Computed values

Calculations on ZnRhF6 (R-3) (+2.4% biaxial strain in the (0001) plane, other dimensions held) with DFT (r2SCAN) yield a largest atomic spin magnetic moment of 0.644 Bohr magnetons, an elastic strain energy of 2.710 meV/atom and a direction-averaged in-plane stress σip (positive for tension) of 1.372 GPa.
In the lab, unstrained BaO2 (I4/mmm) shows a highest zone-centre phonon of 843 cm⁻¹ (powder, Raman). With DFT-PBEsol, we obtain for tetragonal BaO2 (I4/mmm) (-4.5% biaxial strain in the (110) plane) (remark: without LO-TO splitting) a top zone-centre optical mode of 958 cm⁻¹.
Experimentally, GaAs (F-43m) has a volume of 22.59 Å³/atom (diffraction). Calculations on zinc-blende GaAs (F-43m) with MS-B86bl yield a volume of 23.5 A^3/atom.
With MS-PBEl, we obtain for Cs2SiCl4Br2 (I4/mmm) a calculated direct band gap of 3.464 eV.
With rev-vdW-DF2, we obtain for Si3GeC6 (Cm) (-0.75% biaxial strain in the (100) plane) a calculated direct band gap of 1.427 eV.
With DFT-PBEsol, we obtain for BaIr2Si2 (I4/mmm) a crystallographic density Dx of 9.811 g/cm³, a mean distance to the closest neighbouring atom of 2.574 Å, a lattice parameter along the a axis of 4.105 Å, a c-axis length of 11.61 Å and an average of the 4 shortest interatomic distances from the Ir site of 2.375 Å.
Calculations on nickel(II) telluride (NiTe) (Cmcm) with r2SCAN+SOC yield an electronic DOS in a window of about ±0.2 eV centered on the Fermi energy of 0.534 states/eV per atom and an average Fermi velocity of 4.452 10⁵ m/s.
Calculations on TaNbCN (P-6m2) with DFT-PBEsol yield a bulk elastic modulus of 320 GPa.
With DFT (r2SCAN), we obtain for AlRhPdZn (Imm2) an electronic DOS in a window of about ±0.4 eV centered on the Fermi energy of 0.362 states/eV per atom.
Calculations on Ga3AlPBi3 (Amm2) with DFT (r2SCAN) yield a formation enthalpy of -0.04 eV atom⁻¹.
With HISS+SOC, we obtain for SrMgPdSi2 (I-4m2) a calculated Eg of 0.00 eV.
With DFT (r2SCAN), we obtain for NaK3TiS4 (P-43m) (remark: doubtful) an orientationally averaged effective hole mass (harmonic average) of 5.381 m₀.
With MACE-MPA-0 (machine-learned potential), we obtain for Sr2RuZnO6 (C2/m) a formation enthalpy of -1.99 eV atom⁻¹.
Calculations on KRbLaYTe4 (P2/m) (-0.8% biaxial strain in the (001) plane) with DFT-PBEsol (remark: without LO-TO splitting) yield a top zone-centre optical mode of 166 cm⁻¹.
Measurements on CsSnCl3 (cubic perovskite, Pm-3m) find a band gap of 2.83 eV (powder, 300 K, UV-visible diffuse reflectance). With hybrid DFT (HSE06), we obtain for cesium tin chloride (CsSnCl3) (I4/mcm) a calculated Eg of 1.62 eV.
Calculations on Ti3Co (P63/mmc) (at the lattice parameters of Ti3Ga) with DFT (LDA) yield an electronic DOS in a window of about ±0.2 eV centered on the Fermi energy of 1.832 states/eV per atom.
With MACE-MPA-0 (machine-learned potential), we obtain for MgScGe2 (P4/mmm) a softest optical mode frequency at q = 0 (negative if unstable) of 96.93 cm⁻¹.
In the lab, Ni3Sb (δ, Pmmn) shows a formation enthalpy of -75.3 kJ/mol. With RPA@PBEsol, we obtain for Ni3Sb (Pm-3m) (remark: doubtful: it includes the strain energy of another functional's geometry) a formation enthalpy of -0.14 eV atom⁻¹.
Calculations on Cr2MoVN4 (P3m1) with DFT (LDA) yield an electronic DOS in a window of about ±0.2 eV centered on the Fermi energy of 0.538 states/eV per atom.
Calculations on LiAuSi2 (P-6m2) with PET-MAD-S 1.6 (machine-learned potential) yield a volume of 30.7 A^3/atom.
Calculations on Rb2BaThTe4 (P2/m) with DFT (r2SCAN) yield a softest optical mode frequency at q = 0 (negative if unstable) of 41.18 cm⁻¹, a direction-averaged optical dielectric constant of 5.077 and a long-wavelength index of refraction (isotropic average) of 2.253.
Calculations on SnSi5C6 (P3m1) with PET-OMat-S (machine-learned potential) (remark: without LO-TO splitting) yield a top zone-centre optical mode of 919 cm⁻¹.
Calculations on Au2InSn3 (P-4m2) with MS2 yield an electronic DOS in a window of about ±0.2 eV centered on the Fermi energy of 0.348 states/eV per atom.
Calculations on SrCuGe (P63/mmc) with hybrid DFT (HSE06) yield an electronic DOS in a window of about ±0.2 eV centered on the Fermi energy of 0.465 states/eV per atom.